ZrTiZn2Cu2In2 (space group P-4m2, #115) by HSE06 => volume 17 Å³ per atom
Zn2TiO4 (space group Fd-3m, #227), on the lattice of Zn2HfO4 by PBEsol+DMFT => largest lasting moment of a d shell in the paramagnet 0.036 μB, largest instantaneous moment of a d shell 1.189 μB
BeAg2GeTe4 (space group I-42m, #121) by r²SCAN => lowest optical phonon at the zone centre (negative if imaginary) 37.79 cm⁻¹
BaZn2Si (space group R-3m, #166), on the lattice of BaCu2Si by HSE06 => calculated band gap 0.0 eV
Rh6ZnGaSn4 (space group P6/mmm) by MACE-MPA-0 (machine-learned potential) => bulk modulus 113 GPa
VWMo2Si8 (space group P4/mmm, #123) by PBEsol => phonon-limited resistivity at 300 K 23 μΩ cm
ordered Sn0.5Ge0.5O (space group P4mm, #99), -4.5% biaxial strain in the (001) plane by rVV10 (remark: doubtful) => lowest optical phonon at the zone centre (negative if imaginary) 118.5 cm⁻¹
SrCuIn (space group C2/m, #12) by PET-OMat-S (machine-learned potential) => volume 26 Å³ per atom
Cu4Ni2Sn3Sb3 (space group R32, #155) by LDA => density of states within about 0.4 eV of the Fermi level 0.392 states/eV per atom
LuInF4 (space group C2/c) by PET-MAD-S 1.6 (machine-learned potential) (remark: without LO-TO splitting) => highest zone-center phonon 539 cm⁻¹
TiGeO4 (space group I-4m2, #119) by PBEsol (remark: doubtful: two programs disagree under PBEsol) => mean lattice thermal conductivity at 300 K 19.86 W/(m K), lattice thermal conductivity across the c axis at 300 K 22.39 W/(m K), lattice thermal conductivity along the c axis at 300 K 14.81 W/(m K), mean lattice thermal conductivity at 300 K with a single isotope of each element 20.19 W/(m K)
alpha-WSnO4, +1.5% biaxial strain in the (100) plane by DD-RSH-CAM (remark: doubtful: the cell may not be fully relaxed) => calculated smallest direct gap 2.869 eV; vs measured: unstrained WSnO4 (β, cubic, P213): band gap = 2.6 eV
HfTaGe4 (space group C2/m, #12) by WC => density of states within about 0.2 eV of the Fermi level 0.450 states/eV per atom
CuRh4Ti5 (space group P4/mmm, #123) by PBEsol (remark: without LO-TO splitting) => highest zone-center phonon 269 cm⁻¹
AgCu2AsO4 (space group I-42m, #121) by MACE-MPA-0 (machine-learned potential) (remark: doubtful: it relaxed to a cell whose proportions differ from the given one's by over 8%) => lowest optical phonon at the zone centre (negative if imaginary) -38.83 cm⁻¹
BeZn3S3Se (space group R3m, #160) by r2SCAN+D3(BJ)-ATM (remark: doubtful: it includes the strain energy of another functional's geometry) => formation energy -1.0 eV per atom
SiC (space group P3m1, #156), +1.5% uniaxial strain along [11-20] by PET-OMAD-S (machine-learned potential) (remark: without LO-TO splitting) => highest zone-center phonon 905 cm⁻¹; vs measured: unstrained SiC (3-layer polytype, F-43m): highest zone-centre phonon = 795 cm⁻¹ (Raman)
MgC2 (space group P42/mnm, #136) by LC-ωPBE => calculated band gap 8.9 eV
Lu2ScCo3C6 (space group C2) by MACE-MPA-0 (machine-learned potential) => shear modulus (Hill average) 104.2 GPa, Young's modulus (Hill average) 264.3 GPa, highest zone-centre vibration of the computed cell 1270 cm⁻¹, energy of mixing from ScCoC2 and LuCoC2 in the Amm2 structure 9.578 meV/atom, Poisson's ratio (Hill average) 0.269, longitudinal speed of sound in a polycrystal 6.438 km/s
BiSnSbTe4 (space group R3m, #160) by r2SCAN+rVV10 => volume 33 Å³ per atom
AgRhPbS4 (space group Imma, #74) by r2SCAN+rVV10+SOC (remark: doubtful: it includes the strain energy of another functional's geometry) => formation energy -0.4 eV per atom
Y3Ru2Au (space group P4/mmm) by r²SCAN => phonon-limited resistivity at 300 K 10 μΩ cm
LaSi2NbO8 (space group I-4, #82) by PBEsol => formation energy -2.9 eV per atom
TiCrSn2O8 (space group Immm, #71) by SOGGA => density of states within about 0.4 eV of the Fermi level 0.235 states/eV per atom, spin polarisation near the Fermi level 99.94 %, largest spin moment on one atom 1.980 μB